Computed values

r²SCAN gives β-Cu2HgI4 [I-42m] a theoretical band gap of 0.89 eV. As measured, Cu2HgI4 (I-42m) has a band gap of 1.96 eV (film, optical measurement).
HSE06 predicts that KNa3Al4Se6 [C2/m] has a theoretical band gap of 2.65 eV.